Pb2ZrTiO6 (space group Imm2) was studied in MACE-MPA-0 (machine-learned potential), where its V/N equals 14.1 A^3/atom.
In experiments on YCo5 (P6/mmm), the ordered moment is 1.48 μB (for Co, 290 K, neutron powder diffraction). Within DFT-PBE, CaCu5-type YCo5 is found to have a density of electronic states g(E) within roughly 0.2 eV on either side of the Fermi level of 1.502 states/eV per atom, a spin polarization near E_F of -77.27 % and a highest spin magnetic moment among all atomic sites of 1.462 Bohr magnetons.
Within DFT (r2SCAN), Zr4IrCu3 (space group P4/mmm) is found to have a density of electronic states g(E) within roughly 0.2 eV on either side of the Fermi level of 0.955 states/eV per atom.
Within PET-MAD-S 1.6 (machine-learned potential), ordered W0.75Mo0.25O3 (space group P4/mmm, no. 123) (-2% uniaxial strain along [100]) is found to have a strain energy of 10.26 meV/atom and a σ (uniaxial, tension positive) of -12.66 GPa.
Within DFT-PBEsol, Ag1 I1 Ni1 P1 (space group R3m, no. 160) is found to have a computed band gap of 0.00 eV.
CuAu-ordered Ga0.5Al0.5As (-1% biaxial strain in the (001) plane) was studied in DFT-PBE (remark: without LO-TO splitting), where its highest Γ-point phonon frequency equals 364 cm-1.
ordered Ta0.25Nb0.75N (space group P-6m2, no. 187) (-0.75% uniaxial strain along [0001]) was studied in PET-OMAD-S (machine-learned potential), where its strain energy equals 1.232 meV/atom and its σ (uniaxial, tension positive) equals -4.830 GPa.
Within rSCAN, C1 Fe4 (space group Pm-3m, no. 221) (spins ferromagnetic) (remark: doubtful: it includes the strain energy of another functional's geometry) is found to have a formation energy of 0.25 eV/atom.
C2 Mo1 Si1 (space group P63mc, no. 186) was studied in optB88-vdW (remark: doubtful: it includes the strain energy of another functional's geometry), where its formation energy equals 0.22 eV/atom.
Ba2 Nb1 O6 Ti1 (space group P4/mmm, no. 123) was studied in DFT-PBEsol, where its lattice constant a equals 4.038 Å, its cell parameter along the c axis equals 8.066 Å, its ρ_calc equals 6.458 g cm⁻³, its ⟨d_NN⟩ equals 2.174 Å, its shortest bond length from Ti to its first coordination sphere equals 2.017 Å and its longest Ti–neighbour distance in the first coordination sphere equals 2.019 Å.
Within DFT (LDA), Se2 Ta3 Te6 W1 (space group P3m1, no. 156) (remark: doubtful: it includes the strain energy of another functional's geometry) is found to have a formation energy of -0.35 eV/atom.
Within MACE-MPA-0 (machine-learned potential), a two-dimensional (2D) nanosheet of Cl1 In1 P1 Ta1 (-1.5% biaxial strain in its plane) is found to have a strain energy of 4.696 meV/atom and an average in-plane stress (tensile positive) of -2.218 N/m.
Hf1 O4 Si1 (space group P321, no. 150) was studied in DFT (r2SCAN), where its average electron effective mass equals 0.66 m₀.
Within DFT (r2SCAN), a two-dimensional (2D) nanosheet of Se1 Te1 W1 (remark: doubtful: it includes the strain energy of another functional's geometry) is found to have a formation energy of -0.28 eV/atom.
Bi1 O6 Pb2 Ta1 (space group P4/mmm, no. 123) (on the lattice of Ba2BiTaO6) was studied in DFT-PBE, where its ⟨d_NN⟩ equals 2.264 Å and its average Pb-site bond length (12 nearest neighbors) equals 3.072 Å.
Within rSCAN, a two-dimensional (2D) nanosheet of Cr1 Mo1 O6 (-1% biaxial strain in its plane) (remark: doubtful) is found to have an EA of 7.64 eV.